Simulation summary

crystal; symmetry; case; functional; remark; result; lab value
RbLiCd3O4; Cm; -; GGA-PBEsol; -; "isotropic aggregate VS 2.102 km/s; Debye temperature (elastic) 283.1 K"; -
TiSiC2; P-4m2; uniaxial [001] strain of +1%; HSE06 hybrid DFT; -; computed band gap 0.99 eV; -
CaLaAuIn; F-43m; -; SCAN; -; atomic volume 27.0 Å^3/atom; -
LuCuO2; P63/mmc; -; GGA-PBEsol; -; "lowest optical phonon frequency at Γ (imaginary shown as negative) 28.20 cm-1; ⟨ε∞⟩ 5.245; lattice thermal conductivity (κxx + κyy + κzz)/3 at 300 K 14.69 W/m-K; lattice thermal conductivity perpendicular to the c axis at 300 K 14.63 W/m-K; directionally averaged lattice thermal conductivity at 300 K without isotope scattering 14.80 W/m-K; polarization-averaged long-wavelength refractive index 2.290"; -
Bi4SeTe5; R-3m; +0.8% uniaxial strain along [1-100]; rVV10; doubtful: the gap is so narrow that the bands may be crossed or inverted; computed band gap 0.14 eV; -
NaInSiO4; I-4; -; r2SCAN meta-GGA; -; "lowest optical phonon frequency at Γ (imaginary shown as negative) 133.9 cm-1; ⟨ε∞⟩ 2.661; polarization-averaged long-wavelength refractive index 1.631; refractive index difference ne − no 0.067"; -
GaAlInB2N5; Cm; -; r2SCAN meta-GGA; -; "mean bond length at the Al site for 4-fold coordination 1.895 Å; mean bond length at the In site for 4-fold coordination 2.102 Å"; -
ordered GeS0.4Te0.6; Cm; -; r2SCAN meta-GGA; -; average electron effective mass 0.22 m₀; -
ScZrZn; P4/nmm; -; HSE06 hybrid DFT; -; bulk elastic modulus 83 GPa; -
Mg5ZnO6; P-6m2; +2% equibiaxial strain in (11-20), other strain components zero; HSE06 hybrid DFT; -; computed band gap 4.22 eV; -
Ca2Zn3S5; R3m; -; r2SCAN meta-GGA; -; average electron effective mass 0.25 m₀; -
CuInTe2; I-42d; -; HSE06 hybrid DFT; -; "a-axis lattice constant 6.250 Å; c 12.53 Å; D_calc 5.884 g/cm^3; average nearest-neighbour interatomic distance 2.662 Å; d_min(Cu–first shell) 2.612 Å; distance from Cu to its farthest first-shell neighbor 2.612 Å"; a = 6.179, c = 12.36 Å, density = 6.1 g/cm³ (chalcopyrite)
SrOs2O6; P-31m; -; DFT-LDA; without LO-TO splitting; highest optical phonon frequency at Γ 680 cm-1; -
cubic BAs; F-43m; +2% [001] uniaxial strain, lateral dimensions fixed; evGW0@r2SCAN; -; computed band gap 1.88 eV; unstrained BAs (cubic (zinc blende), F-43m): band gap = 1.82 eV (single crystal, 300 K, UV-visible absorption)
BaCaF4; I41/amd; -; HSE06 hybrid DFT; without LO-TO splitting; highest optical phonon frequency at Γ 355 cm-1; -
La3LuO6; P3m1; at 15 GPa; r2SCAN meta-GGA; -; atomic volume 14.0 Å^3/atom; -
Ca2La4Ge2ON; I4/mmm; -; GGA-PBEsol; -; lowest optical phonon frequency at Γ (imaginary shown as negative) 16.94 cm-1; -
YGaO2Se; P4mm; -; HSE06 hybrid DFT; -; heat of formation -2.39 eV atom⁻¹; -
LiLu2O3H; Immm; -; r2SCAN meta-GGA; -; "isotropic aggregate VS 3.413 km/s; Debye temperature (elastic) 526.5 K"; -
MoRu2Co; P4/mmm; in the TaRu2Co lattice; DFT-LDA; -; net magnetic moment μ 0.00 μ_B/atom; -
Heusler TiRu2Ga; Fm-3m; -; r2SCAN meta-GGA; -; "density of states within about 0.2 eV of the Fermi energy 0.825 states/eV per atom; Fermi-surface average of vF 3.472 10⁵ m/s"; -
Rb2Li2SSe; P4mm; -; optB88-vdW; -; heat of formation -1.36 eV atom⁻¹; -
GaSBr; Pmn21; -; rVV10; -; atomic volume 25.8 Å^3/atom; -
B3As2Sb; I-4m2; under 10 GPa pressure; HSE06 hybrid DFT; -; computed minimum direct band gap 1.495 eV; -
Rb2PdF3Br; Amm2; -; HSE06 hybrid DFT; -; computed minimum direct band gap 2.988 eV; -
BaCa2S3; Immm; -; PET-OMat-S (machine-learned potential); -; lowest optical phonon frequency at Γ (imaginary shown as negative) -55.02 cm-1; -
CdHg2In3Sb3Se3; Cm; -; HSE06 hybrid DFT; -; atomic volume 32.4 Å^3/atom; -
LaLuNb2O8; Cm; -; r2SCAN meta-GGA; without LO-TO splitting; highest optical phonon frequency at Γ 863 cm-1; -
NaSbTi2O6; C2/m; -; HSE06 hybrid DFT; -; atomic volume 14.7 Å^3/atom; -
TaZr2MoP4; Pmm2; -; r2SCAN+D3(BJ)-ATM; -; density of states within about 0.2 eV of the Fermi energy 0.587 states/eV per atom; -
Ag2ZnSiO4; Pc; -; revPBE0; -; computed minimum direct band gap 3.094 eV; -
MoPd3; R-3m; +2.25% shear strain between [1-100] and [11-20]; GGA-PBEsol; without LO-TO splitting; highest optical phonon frequency at Γ 240 cm-1; -